Simulation summary

Compound; Space group; Case; measured; Theory; Result
Ca₇F₁₂ (calcium fluoride); P1̄; -; -; r2SCAN+rVV10; V/N 14.8 Å³ per atom
Na₂CeSe₃ (sodium cerium selenide); Cmmm; -; -; r²SCAN; high-frequency dielectric constant 6.72
Li-Sc-Cu-Al compound LiScCu₂Al₄; I4/mmm; -; -; r²SCAN; V/N 15.2 Å³ per atom
Mg-Ni-Cu compound MgNiCu₄; Cmmm; -; -; r²SCAN; formation energy -0.02 eV per atom
Pt-Ga compound Pt₇Ga; Fm3̄m; -; -; r²SCAN; "ρ_calc 19.53 g/cm3; signed distance to the hull of all other phases (positive above) 17 meV/atom; total DOS at the Fermi energy 1.28 per eV per atom"
CaIrSi2; Cmcm; -; -; linear response in PBEsol; electron-phonon interaction constant λ 0.68
Hg₄SiO₄; I4₁/a; -; -; r²SCAN; V/N 17.8 Å³ per atom
RhBO₃; P6₃/m; -; -; DD-r2SCANH with spin-orbit coupling; theoretical band gap 3.32 eV
silver tetrafluoroaurate; P4/mbm; -; AgAuF4 (I4/mcm): volume = 15.12 Å³/atom (diffraction); r2SCAN+rVV10; V/N 14.3 Å³ per atom
NiP₈ (nickel phosphide); I4̄; -; -; r²SCAN; "ρ_calc 3.24 g/cm3; atomization energy per atom 3.58 eV per atom; total DOS at the Fermi energy 0.04 per eV per atom"
MoMn2B4; Immm; -; -; r2SCAN, from the Fermi surface; ⟨ωp⟩ 4.59 eV
Zr3V2Si3C; P63/mcm; -; -; r²SCAN; "ρ_calc 5.80 g/cm3; signed distance to the hull of all other phases (positive above) 25 meV/atom; atomization energy per atom 6.20 eV per atom; total DOS at the Fermi energy 0.31 per eV per atom"
Sc2SnC; P63/mmc; -; -; GGA-PBEsol; 300 K nanowire resistivity for a square cross section 8 nm on a side 27.0 uOhm cm
Mg₂Zr₂S₅ (magnesium zirconium sulfide); P3̄m1; -; -; GGA-PBE; formation energy -1.44 eV per atom
sodium trifluoroberyllate; R3; -; -; r²SCAN; high-frequency dielectric constant 1.75
NaYCu₂O₄ (sodium yttrium copper oxide); P4/mmm; -; -; a learned potential, at 300 K with vibrations, on a structure that the potential relaxed and DFT didn't; V(300 K) from an ML potential including phonons 11.64 Å³ per atom
Zr-Zn-Ga-Al compound Zr₂ZnGa₃Al₂; I4mm; -; -; phonons alone in r2SCAN, at 300 K; electron λ_mfp (300 K, r2SCAN) 15.8 nm
NaGaTe₂ (sodium gallium telluride); Fdd2; -; -; r2SCAN+rVV10; "pressure derivative of the average refractive index (dn/dP) 59.81 10⁻³ per GPa; highest photoelastic stress coefficient 75.3 per TPa; max. AOFM for longitudinal acoustic waves 117.53 10⁻¹⁵ s³/kg; largest Brillouin scattering figure of merit n⁷p²/ρv 1582 10⁻⁹ m² s/kg"
La2SiCl2; C2/m; -; -; r2SCAN+rVV10; formation energy -1.86 eV per atom
cubic calcium zirconium hexafluoride; Fm3̄m; compare: mixture; -; GGA-PBEsol; "volume V from the PBE functional revised for solids (PBEsol) 19.26 Å³ per atom; formation energy calculated with the PBEsol functional -3.844 eV per atom"
CsBrClF; Cm; -; -; DD-r2SCANH with spin-orbit coupling; theoretical band gap 5.95 eV
Cu₂MgSiTe₄; P4̄2m; -; -; HSE06; theoretical smallest direct band-gap energy Eg,dir 0.74 eV
zinc gallium oxide spinel; -; -; -; r2SCAN+rVV10; magnetic moment 0.00 μB per atom
Mg2GeO4; Fd-3m; -; -; r²SCAN; "largest principal effective mass of holes 2.53 m_e; separation ΔE between the top valence band and the next lower band at the hole band edge 0.00 eV; closest approach in energy of the next band to the lowest conduction band in the vicinity of the CBM 1.45 eV; minimum splitting between the top two valence bands near the VBM 0.00 eV"